{"formula": "MoSi2-type Ti2Pd", "sg": "I4/mmm", "case": "-0.75% biaxial strain in the (001) plane", "xc": "MACE-MPA-0 (machine-learned potential)", "lowest zone-center optical phonon frequency (negative if imaginary) [1/cm]": 151.0}
{"formula": "AlBNP", "sg": "P3m1", "case": "+1% uniaxial strain along [11-20]", "xc": "PBEsol", "remark": "doubtful", "average electron effective mass [m0]": 0.42}
{"formula": "galena (PbS)", "case": "+3% isotropic strain within the (111) plane", "lab value": "unstrained PbS (rocksalt, Fm-3m): smallest direct gap 0.41 eV (300 K)", "xc": "mBJ", "calculated min. direct gap [eV]": 1.193}
{"formula": "TiTaN2", "sg": "P-6m2", "xc": "PET-OMat-S (machine-learned potential)", "volume per atom [Å³/atom]": 10.2}
{"formula": "rock-salt KBr", "sg": "Fm-3m, No. 225", "lab value": "volume 35.94 Å³/atom (diffraction)", "xc": "PBE", "volume per atom [Å³/atom]": 37.6}
{"formula": "zinc-blende BN", "case": "-1% isotropic strain within the (110) plane", "xc": "GFN1-xTB (tight binding)", "hole effective mass m_h* harmonically averaged over directions [m0]": 0.747, "E(ε) − E(0) [meV/atom]": 3.776, "mean biaxial stress (tension positive) [GPa]": -10.43}
{"formula": "ordered Ga₀.₅Sc₀.₅N", "sg": "P3m1, No. 156", "xc": "PBEsol on HSE06 bands + SOC", "electron mobility averaged over all directions at 300 K [cm² V⁻¹ s⁻¹]": 675.2, "basal-plane component of the electron mobility tensor at 300 K [cm² V⁻¹ s⁻¹]": 835.6, "electron mobility μ_e in the c direction at 300 K [cm² V⁻¹ s⁻¹]": 354.3}
{"formula": "ordered In₀.₅Ga₀.₅Sb", "sg": "P4/mmm, No. 123", "xc": "PBEsol", "remark": "doubtful", "average Fermi velocity [10⁵ m/s]": 8.763}
{"formula": "antifluorite K2Se", "sg": "Fm-3m", "xc": "r²SCAN", "calculated band gap [eV]": 2.63}
{"formula": "rock-salt MgS", "sg": "Fm-3m, No. 225", "case": "P = 10 GPa", "lab value": "MgS (Fm-3m) at ambient pressure: volume 17.61 Å³/atom (diffraction)", "xc": "PET-MAD-S 1.6 (machine-learned potential)", "volume per atom [Å³/atom]": 15.9}
{"formula": "wurtzite ZnO", "sg": "P63mc", "case": "+1.6% biaxial strain in the (0001) plane", "xc": "Tersoff (force field)", "E(ε) − E(0) [meV/atom]": 4.155, "mean biaxial stress (tension positive) [GPa]": 3.538}
{"formula": "half-Heusler HfPdSn", "sg": "F-43m, No. 216", "xc": "PBEsol", "remark": "without LO-TO splitting", "maximum zone-center phonon frequency (no LO-TO splitting) [1/cm]": 193}
{"formula": "tetragonal Pt₂Si", "xc": "r²SCAN", "product of resistivity and electron mean free path in the ab plane [10⁻¹⁶ Ω m²]": 16.96, "out-of-plane (c-axis) ρλ product [10⁻¹⁶ Ω m²]": 6.288}
{"formula": "γ-TiAl", "sg": "P4/mmm", "case": "1 + 1 superlattice", "xc": "AM05", "out-of-plane (c-axis) ρλ product [10⁻¹⁶ Ω m²]": 9.991}
{"formula": "ZnMg₂N₂", "sg": "P-3m1, No. 164", "xc": "PBE", "calculated band gap [eV]": 0.73}
{"formula": "C15 ZrMo₂", "xc": "RPBE", "mean density of states in a window of roughly ±0.2 eV centred on E_F [states/eV per atom]": 0.544}